{"formula": "ordered Sn₀.₅Ge₂.₅N₄", "sg": "Pm", "case": "shear strain of +5.4% between the [001] and [010] directions", "xc": "B3LYP", "computed smallest valence-to-conduction band gap at the same k-point [eV]": 3.409}
{"formula": "ordered MoS₀.₂₅Se₁.₇₅", "sg": "Cm", "case": "pressurized to 4 GPa", "xc": "DFT (LDA)", "computed smallest valence-to-conduction band gap at the same k-point [eV]": 1.048}
{"formula": "In₂Al₅Sb₇", "sg": "I4̄m2", "xc": "DFT-HSE06", "computed smallest valence-to-conduction band gap at the same k-point [eV]": 1.662}
{"formula": "SnSiO4", "sg": "Cmmm", "case": "-1% uniaxial strain along [100]", "xc": "GW (G0W0 from LDA)", "computed smallest valence-to-conduction band gap at the same k-point [eV]": 3.946}
{"formula": "cubic PbHfO3", "sg": "Pm-3m", "case": "started as Pm-3m", "xc": "rSCAN", "computed smallest valence-to-conduction band gap at the same k-point [eV]": 2.933, "experimental value": "PbHfO3 (perovskite, Pbam): band gap 3.4 eV (optical measurement)"}
{"formula": "SiGe", "sg": "P3m1", "case": "+2.4% biaxial strain in the (0001) plane", "xc": "GFN1-xTB (tight binding)", "remark": "doubtful: the gap is so narrow that the bands may be crossed or inverted", "computed smallest valence-to-conduction band gap at the same k-point [eV]": 0.121}
{"formula": "ordered In₀.₅Al₀.₅P", "sg": "P4̄m2", "case": "+0.5% [110] uniaxial strain", "xc": "DFT-PBEsol", "computed smallest valence-to-conduction band gap at the same k-point [eV]": 1.461, "experimental value": "In0.5Al0.5P (alloy, F-43m): smallest direct gap 2.61 eV (film, 6e+17 carriers per cm³, p-type cladding layer in laser structure, photoreflectance)"}
{"formula": "ordered Sn₀.₅Ge₀.₅O₂", "sg": "Cmmm", "xc": "DFT-PBE", "computed smallest valence-to-conduction band gap at the same k-point [eV]": 1.031}
{"formula": "FeAsI", "sg": "Pmn2₁", "xc": "GW (G0W0 from PBEsol)", "computed smallest valence-to-conduction band gap at the same k-point [eV]": 0.600}
{"formula": "CuGaW₂O₈", "sg": "P2", "case": "-3.6% [001] uniaxial strain", "xc": "WC", "computed smallest valence-to-conduction band gap at the same k-point [eV]": 0.748}
{"formula": "ordered In₀.₇₅Al₀.₂₅As", "sg": "P3m1", "xc": "HSEsol", "computed smallest valence-to-conduction band gap at the same k-point [eV]": 0.809}
{"formula": "HfSSe", "sg": "P2/m", "case": "+1% [001] uniaxial strain", "xc": "rev-vdW-DF2", "computed smallest valence-to-conduction band gap at the same k-point [eV]": 0.730}